Calculated properties

Cu₂₄Se₃₁Ta₈Te (space group R3m); r2SCANh; calculated band gap 2.4 eV
As₃₂Cd₇Ge₈HfIn₁₆ (space group I4̄2m); r2SCAN+rVV10 (remark: the magnetic order is undecided); largest atom-resolved magnetic moment 0.32 μ_B; magnetic polarization J 0.01 T; magnitude of the spin polarisation P at the Fermi energy 1 %
N₄SeZn₃ (space group Pmn2₁); DFT-r2SCAN; mass density 5.96 g/cm³; cohesive energy of the solid 3.12 eV/atom
scheelite-type CaF₄Zn; DFT-HSE06; volume per atom 13 Å3/atom [experimental value: volume = 13.00 Å³/atom (diffraction)]